Computed values

Within HLE17, MgCN2 in P63/mmc (at 4.5 GPa) is found to have a calculated VBM–CBM gap of 4.2 eV.

rock-salt AlAs in Fm-3m was studied in vdW-DF3-opt1, where its density of states N(E) averaged over approximately EF ± 0.2 eV equals 0.421 states/eV per atom, its mean magnitude of the group velocity on the Fermi surface equals 7.425 10⁵ m/s and its relative energy vs. the sphalerite-type polymorph equals 250.7 meV per atom.

Ga2AlNP2 in I-4m2, no. 119 (+1.5% strain applied along the [001] axis) was studied in DFT-r2SCAN, where its min. optical phonon freq. at Γ (imag. as negative) equals 126.0 cm⁻¹, its κl,avg (300 K) equals 27.54 W/mK, its lattice thermal conductivity perpendicular to the c axis at room temperature equals 30.11 W/mK and its isotopically pure lattice thermal conductivity κ_pure at room temperature, averaged over x, y and z equals 28.28 W/mK.

Within GAM, TiNbMoAl in P4mm, no. 99 is found to have a density of states N(E) averaged over approximately EF ± 0.4 eV of 0.596 states/eV per atom.

Tl2MgSiS4 in I-42m, no. 121 (at the lattice parameters of K2MgSiS4) was studied in DFT-HSE06 (remark: without LO-TO splitting), where its top zone-centre optical mode equals 521 cm⁻¹.

CaScZn4 in Pmmm, no. 47 (-1% isotropic strain within the (001) plane) was studied in DFT-PBEsol, where its min. optical phonon freq. at Γ (imag. as negative) equals 93.77 cm⁻¹.

FeRuRhGe in F-43m, no. 216 was studied in DFT-HSE06, where its E_f equals -0.6 eV atom⁻¹.

La3GdY4Bi4 in C2/m, no. 12 was studied in DFT-r2SCAN, where its magnetic moment per atom equals 0.7 μB/atom.

Na2H6PtO6 in P-3 was studied in HSE06+D3, where its volume equals 9 A^3/atom. Measurements on it find a volume of 9.33 Å³/atom (diffraction).

Within DFT-r2SCAN, Ir5Si in Cmmm, no. 65 is found to have a Debye temperature from elastic wave velocities of 375.2 K.

GaAl2N2Sb in P21, no. 4 was studied in DFT-PBEsol, where its hole effective mass (harmonic mean over directions) equals 0.389 m_0, its modulus of rigidity (Hill average) equals 61.57 GPa, its VRH-averaged elastic modulus E equals 158.6 GPa, its ν (Hill average) equals 0.288 and its isotropic aggregate VP equals 6.367 km s⁻¹.

RbNaZn2As2 in P-3m1, no. 164 was studied in PET-OMat-S (machine-learned potential), where its E_f equals -0.4 eV atom⁻¹.

CuSi2P3 in Imm2, no. 44 was studied in DFT-HSE06, where its calculated minimum direct energy gap equals 0.303 eV.

Within DFT-PBEsol, Cs2SiS3 in C2/m, no. 12 (-2.25% strain applied along the [010] axis) is found to have a volume of 32 A^3/atom.

TiGeN2O in Cc was studied in DFT-r2SCAN (remark: without LO-TO splitting), where its top zone-centre optical mode equals 894 cm⁻¹.

Within DFT-r2SCAN, InScB2Sb4 in I-42m, no. 121 is found to have a ρ of 5.622 g cm⁻³, a mean nearest-neighbour (NN) spacing of 2.440 angstrom, a cell length a of 5.357 angstrom, a cell parameter along the c axis of 13.76 angstrom and a mean distance between the antimony site and the 2 closest atoms of 2.300 angstrom.

FePt2Ni2 in C2/m, no. 12 was studied in DFT-r2SCAN, where its magnetic moment per atom equals 1.0 μB/atom.

Within DFT-r2SCAN, PdMn8 in I4/mmm, no. 139 (remark: doubtful: a missing or small moment may come from starting with too little spin, or none) is found to have a min. optical phonon freq. at Γ (imag. as negative) of 120.8 cm⁻¹.

Ge5C in P21, no. 4 (+3% strain applied along the [010] axis) was studied in DFT-r2SCAN, where its volume equals 17 A^3/atom.

Within DFT-HSE06, LaHS2 in P21/m, no. 11 (-1% strain applied along the [100] axis) is found to have a calculated VBM–CBM gap of 3.4 eV.

Within PET-MAD-S 1.6 (machine-learned potential), ScGeS in P4/nmm (remark: without LO-TO splitting) is found to have a top zone-centre optical mode of 282 cm⁻¹.

rutile GeO2 in P42/mnm, no. 136 was studied in HISS, where its calculated VBM–CBM gap equals 5.1 eV. In the lab, GeO2 (P42/mnm) shows a band gap of 4.68 eV (rutile, 10 K, optical absorption).

Within PET-OMat-S (machine-learned potential), YCrF6 in R-3, no. 148 (at the lattice parameters of BiCrF6) (remark: doubtful: it relaxed to a cell whose proportions differ from the given one's by over 8%) is found to have a min. optical phonon freq. at Γ (imag. as negative) of 46.80 cm⁻¹.

Mo2Ru3Ir2Rh in Amm2, no. 38 was studied in DFT-PBEsol, where its Debye temperature from elastic wave velocities equals 517.1 K.

Within DFT-r2SCAN, IrCu3 in Pmm2, no. 25 is found to have a density of states N(E) averaged over approximately EF ± 0.2 eV of 0.646 states/eV per atom, a direction-averaged ωp of 5.706 eV and a direction-averaged ρλ of 7.951 10⁻¹⁶ Ω m².

Y6ZnHg3In2 in I4mm was studied in r2SCAN+SOC, where its density of states N(E) averaged over approximately EF ± 0.4 eV equals 0.690 states/eV per atom and its mixing energy relative to Y3Zn2In and Y3Hg2In in the P4/mmm structure equals 4.546 meV per atom.

Within DFT-r2SCAN, Co2NiCu3Zn3Al3 in Cmm2, no. 35 is found to have a magnetic moment per atom of 0.2 μB/atom.

CsRbTe in F-43m, no. 216 was studied in PET-OMAD-S (machine-learned potential), where its isotropic aggregate VP equals 2.220 km s⁻¹, its polycrystalline transverse sound velocity equals 1.131 km s⁻¹ and its Debye temperature from elastic wave velocities equals 100.2 K.

Within DFT (LDA), AgZnIn in F-43m, no. 216 (remark: without LO-TO splitting) is found to have a top zone-centre optical mode of 164 cm⁻¹.

Within PET-OMAD-S (machine-learned potential), CaMgAsH in P4/nmm, no. 129 is found to have a volume of 18 A^3/atom.

NaAuTe in F-43m, no. 216 was studied in DFT (LDA), where its modulus of rigidity (Hill average) equals 24.57 GPa, its VRH-averaged elastic modulus E equals 64.77 GPa, its second-order elastic constant C11 equals 84.08 GPa, its second-order elastic constant C12 equals 46.96 GPa, its second-order elastic constant C44 equals 29.64 GPa and its ν (Hill average) equals 0.318.

InGa5B2N8 in R3m, no. 160 was studied in DFT-PBEsol, where its hole effective mass (harmonic mean over directions) equals 0.640 m_0.